First-principles data

Compound & Symmetry & Case & Functional & Remark & Energy of formation [eV per atom] & experimental value \\
\hline
tetragonal Co1 Ge3 La1 & I4mm, No. 107 & - & PBEsol & - & -0.69 & - \\
Zr3Ge2 & P4/mbm & - & HSE06 & - & -0.93 & - \\
trigonal Al1 C3 Ta2 Ti2 & P3m1, No. 156 & - & r2SCAN+SOC & - & -0.85 & - \\
monoclinic Cd2 Mg6 S3 Te9 Zn4 & Pm, No. 6 & - & PBEsol & - & -0.64 & - \\
Fe3Ni2 & Pmna & - & LDA & doubtful: it includes the strain energy of another functional's geometry & 0.10 & - \\
hexagonal Co1 Pt5 & P$\bar{6}$2m, No. 189 & - & MS-B86bl & doubtful: it includes the strain energy of another functional's geometry & 0.02 & - \\
Ga3NAsSb & Imm2 & - & PBEsol & - & 0.00 & - \\
rhombohedral Ir1 Pt1 Rh2 & R$\bar{3}$m, No. 166 & - & HSE06 & doubtful: it includes the strain energy of another functional's geometry & -0.03 & - \\
MgPd6Ag5 & Cmmm & - & MS0 & doubtful: it includes the strain energy of another functional's geometry & -0.16 & - \\
In3Ga2AlN6 & R3 & - & PET-OMAD-S (machine-learned potential) & - & -0.38 & - \\
orthorhombic Al5 Fe6 Mn1 & Cmmm, No. 65 & - & r2SCAN & doubtful: it relaxed to a cell whose proportions differ from the given one's by over 8% & -0.14 & - \\
trigonal K2 Mg2 O7 Si2 & P$\bar{3}$1m, No. 162 & - & MACE-MPA-0 (machine-learned potential) & - & -2.71 & - \\
TiNb3Mo4 & Pmmm & - & r2SCAN+SOC & - & -0.10 & - \\
tetragonal Al10 Co2 Nb1 Ti1 & I4/mmm, No. 139 & - & PBEsol & - & -0.41 & - \\
orthorhombic Si6 Ta1 Ti2 & C222, No. 21 & - & WC & doubtful: it includes the strain energy of another functional's geometry & -0.61 & - \\
hexagonal Cu1 Te2 Ti6 & P$\bar{6}$2m, No. 189 & - & LDA & doubtful: it includes the strain energy of another functional's geometry & -0.39 & - \\
monoclinic B1 H1 O4 Zn2 & P2$_1$, No. 4 & - & MACE-MPA-0 (machine-learned potential) & - & -1.85 & formation enthalpy -3030 kJ/mol for Zn4B2H2O8 (powder, solution calorimetry in hydrochloric acid) \\
CaMg2ZnN & P4/mmm & - & RPA@r2SCAN & - & -0.37 & - \\
BaYAgTe3 & Cmcm & - & LDA & doubtful: it includes the strain energy of another functional's geometry & -1.25 & - \\
cubic Br6 Rb2 W1 & Fm$\bar{3}$m, No. 225 & - & MS-PBEl & doubtful: it includes the strain energy of another functional's geometry & -1.00 & formation enthalpy -1106 kJ/mol, or -1.274 eV/atom (single crystal, 298 K) \\
monoclinic Ir1 O14 Rh1 Y6 & C2, No. 5 & - & SevenNet-l3i5 (machine-learned potential) & - & -2.63 & - \\
AgGaTe2 & R3m & - & PET-MAD-S 1.6 (machine-learned potential) & - & -0.26 & AgGaTe2 (I-42d): formation enthalpy -119.6 kJ/mol, or -0.3099 eV/atom (298 K, EMF) \\
cubic Ge6 Ir7 Y4 & Im$\bar{3}$m, No. 229 & - & PET-OMat-S (machine-learned potential) & - & -0.87 & - \\
monoclinic Al1 Nb2 O8 V1 & Cm, No. 8 & - & LDA & doubtful: it includes the strain energy of another functional's geometry & -3.06 & - \\
cubic F6 Fe1 Y1 & Fm$\bar{3}$m, No. 225 & - & LDA & doubtful: it includes the strain energy of another functional's geometry & -3.25 & - \\
HfVS2Se2 & C2/m & sheet, 1 layer & r2SCAN+D3(BJ) & doubtful: it includes the strain energy of another functional's geometry & -1.21 & - \\
low-temperature orthorhombic NaCN & Pmmn, No. 59 & - & MS1 & doubtful: it includes the strain energy of another functional's geometry & -0.28 & NaCN (III): formation enthalpy -90.7 kJ/mol (298.15 K, solution calorimetry) \\
Mg2Hg4S2TeSe3 & Cm & - & LDA & doubtful: it includes the strain energy of another functional's geometry & -0.61 & - \\
sanguite (KCuCl$_3$) & P2$_1$/c, No. 14 & - & PBEsol & not the ground state & -1.13 & formation enthalpy -667 kJ/mol (single crystal, 298.15 K) \\
orthorhombic In5 Sr1 & Cmmm, No. 65 & - & WC & doubtful: it includes the strain energy of another functional's geometry & -0.26 & - \\
Mg2Zn4S5Te & Cm & - & r2SCAN & - & -1.07 & - \\
monoclinic B2 Ba2 Ca1 S6 & C2/m, No. 12 & - & SevenNet-l3i5 (machine-learned potential) & - & -1.42 & - \\